DFT results

ordered Sc<sub>0.5</sub>Ga<sub>0.5</sub>N (space group Cm, No. 8), neutral antisite Sc on the Ga sublattice, +1% biaxial strain in the (11-20) plane, 32-atom supercell
functional: PBE
calculated maximum gap around the Fermi energy: 2.356 eV
calculated HOMO-LUMO gap: 2.356 eV

indium monotelluride (space group P6<sub>3</sub>/mmc, No. 194), 2D slab, 3-layer
functional: r²SCAN+rVV10
ionization potential (IP): 5.17 eV

scheelite-type yttrium orthovanadate
functional: PBE+U
mean atomic volume: 12.2 Å3/atom
lab value: YVO4 (I41/amd): volume 13.28 Å³/atom (diffraction)

Ca<sub>3</sub>Hg<sub>2</sub> (space group P4/mbm, No. 127), (100)-oriented surface, d<sub>slab</sub> = 8.4 Å
functional: PBE
work function: 3.00 eV

Nb2WCN2 (space group P3m1), (11-20) surface, 8.8 Å film
functional: r²SCAN
remark: doubtful: it includes the strain energy of another functional's geometry
γ<sub>surf</sub>: 3.33 J/m2

ordered Hf<sub>0.5</sub>Ti<sub>0.5</sub>O<sub>2</sub> (space group P2/c, No. 13)
functional: PBEsol
mean Hf–neighbor distance (6 nearest neighbors): 2.057 Å

15R-zinc sulfide
functional: r²SCAN
unit cell dimension a: 3.809 Å
lattice parameter c: 46.73 Å
lab value: a = 3.82, c = 46.8 Å (15R, hexagonal axes)

Al<sub>5</sub>BP<sub>6</sub> (space group Cm, No. 8), neutral native Al interstitial, vs. pure elements, 36 atoms/cell
functional: SCAN
remark: doubtful: it includes the strain energy of another functional's geometry
defect formation enthalpy ΔH<sub>f</sub>: 1.49 eV